First-principles data

Task: estimate the PBE result for rhombohedral lanthanum lutetium aluminum oxide (La₂LuAlO₆) (space group R3̄, rhombohedral).
Answer: mean atomic volume 12.9 Å3/atom

Q: What does LDA give for tetragonal titanium lead oxide (TiPb₃O₆) (space group P4/mmm, tetragonal) (remark: doubtful)?
A: The hole effective mass (harmonic mean over directions) is 1.561 m_0.

Q: What does PET-OMat-S (machine-learned potential) give for monoclinic hafnium titanium sulfide (HfTiS₄) (space group P2₁/m, monoclinic)?
A: The lowest zone-center optical phonon frequency (negative if imaginary) is 56.89 1/cm.

Q: What does PBE give for a sheet of InGaTe2?
A: The hole effective mass (harmonic mean over directions) is 2.411 m_0.

Task: estimate the PBE result for Mg3ZnO4 (space group Cmmm) (-1.6% uniaxial strain along [010]) (remark: without LO-TO splitting).
Answer: highest phonon wavenumber at q = 0 (without LO–TO splitting) 554 1/cm

Task: estimate the PBEsol result for orthorhombic potassium bismuth hafnium oxide (KBiHf₂O₆) (space group Amm2, orthorhombic) ((100)-plane biaxial strain: -0.75%).
Answer: maximum distance from Hf to its first-shell neighbors 2.127 Å and strain perpendicular to the (100) plane 0.451 %

Q: What does revPBE give for orthorhombic tungsten titanium oxide (WTiO₄) (space group Cmmm, orthorhombic) ((010)-plane biaxial strain: -2%)?
A: The mean atomic volume is 10.8 Å3/atom.

Q: What does PBE give for a sheet of Mo2Se2TeS (+0.75% biaxial strain in its plane)?
A: The calculated VBM–CBM gap is 0.00 eV.

Q: What does PBE give for hexagonal copper zinc oxide (CuZnO₂) (space group P6̄m2, hexagonal)?
A: The lowest zone-center optical phonon frequency (negative if imaginary) is 139.9 1/cm.

In experiments on Ni (Fm-3m), the volume is 10.94 Å³/atom (diffraction).
Q: What does WC give for fcc nickel?
A: The mean atomic volume is 10.5 Å3/atom.

Task: estimate the PBEsol result for rhombohedral RhCo intermetallic (space group R3̄m, rhombohedral).
Answer: total magnetic moment per atom 0.00 Bohr magnetons per atom

Task: estimate the PET-OMat-S (machine-learned potential) result for tetragonal Zr₃BC₂ (space group I4/mmm, tetragonal) (16 GPa).
Answer: mean atomic volume 12.6 Å3/atom

Q: What does PBEsol give for tetragonal tantalum arsenide (TaAs) (space group I4₁md, tetragonal) ((001)-plane biaxial strain: -1%)?
A: The total energy per atom referenced to zero strain is 3.490 meV/atom and the average in-plane normal stress (+ tensile, − compressive) is -3.376 GPa.

Task: estimate the PW91 result for full-Heusler FeCo₂Ge.
Answer: Fermi-surface average of v_F 2.720 10⁵ m/s and largest local spin magnetic moment μ_spin 2.838 μ_B

Task: estimate the r2SCAN result for rhombohedral sodium hafnium chromium oxide (Na₂HfCr₃O₈) (space group R3̄m, rhombohedral).
Answer: total magnetic moment per atom 0.57 Bohr magnetons per atom

Task: estimate the MACE-MPA-0 (machine-learned potential) result for rhombohedral WMo₆ intermetallic (space group R3̄, rhombohedral) ((0001)-plane biaxial strain: -2%).
Answer: total energy per atom referenced to zero strain 17.42 meV/atom and average in-plane normal stress (+ tensile, − compressive) -9.354 GPa

Q: What does PBE give for YScAlN3 (space group C2/m) (-1.2% uniaxial strain along [001])?
A: The mean atomic volume is 11.6 Å3/atom.

Q: What does PET-MAD-S 1.6 (machine-learned potential) give for orthorhombic tantalum tungsten titanium carbide (Ta₃WTiC₅) (space group Imm2, orthorhombic) (remark: without LO-TO splitting)?
A: The highest phonon wavenumber at q = 0 (without LO–TO splitting) is 621 1/cm.

Task: estimate the PBE+U result for CsV3SbO9 (space group Pmn21).
Answer: cell length a 3.927 Å, length of lattice vector b 6.396 Å and lattice parameter c 15.11 Å

Q: What does r2SCAN give for monoclinic indium scandium oxide (InSc₃O₆) (space group Pm, monoclinic) (4 GPa) (remark: doubtful)?
A: The hole effective mass (harmonic mean over directions) is 1.392 m_0.

Q: What does GLLB-SC give for zabuyelite (Li2CO3) (space group C2/c) (-2.25% biaxial strain in the (100) plane)?
A: The average electron effective mass is 2.76 m_0.

Measurements on unstrained LaZn5 (P6/mmm) find a volume of 18.36 Å³/atom (296 K, diffraction).
Q: What does SevenNet-0 (machine-learned potential) give for hexagonal LaZn₅ intermetallic (space group P6/mmm, hexagonal) ((0001)-plane biaxial strain: -1.6%)?
A: The mean atomic volume is 18.3 Å3/atom.

When FePt (P4/mmm) is measured, the net moment is 1.7 μB/atom.
Q: What does PBEsol give for L10 iron platinum?
A: The total magnetic moment per atom is 1.64 Bohr magnetons per atom.

Q: What does LAK give for SrPbPBr (space group Pmm2)?
A: The formation energy from the elements is -1.03 eV per atom.